DFT results

Q: What does GGA-PBE give for GaAl2N3 (Immm)?
A: The lattice constant a is 2.928 Å, the lattice constant b is 4.139 Å, the lattice constant c is 8.790 Å, the density is 5.166 g/cm³ and the mean distance to the nearest neighbour is 2.043 Å.

Task: estimate the GGA-PBEsol result for ditantalum pentoxide (Cmmm) (+1.2% biaxial strain in the (010) plane).
Answer: lattice constant a 3.892 Å, lattice constant b 12.92 Å, lattice constant c 3.912 Å, density 7.459 g/cm³, mean distance to the nearest neighbour 1.947 Å and shortest distance from O to its first shell of neighbours 1.902 Å
In experiments on unstrained Ta2O5 (β, orthorhombic), the density is 8.18 g/cm³.

Task: estimate the GGA-PBEsol result for NaSnN (P63mc) (-1% uniaxial strain along [0001]).
Answer: lattice constant a 3.324 Å, lattice constant c 10.78 Å, density 5.016 g/cm³, mean distance to the nearest neighbour 2.293 Å, shortest distance from N to its first shell of neighbours 2.199 Å and longest distance from N to its first shell of neighbours 2.199 Å
Experimentally, unstrained NaSnN (P63mc) has a = 3.331, c = 10.892 Å (220 K, diffraction).

Q: What does r2SCAN+D3(BJ) give for Sb2STe2 (Cm)?
A: The lattice constant a is 14.84 Å, the lattice constant b is 4.094 Å, the lattice constant c is 10.15 Å, the density is 5.736 g/cm³, the mean distance to the nearest neighbour is 2.711 Å and the β of the conventional cell is 94.12 °.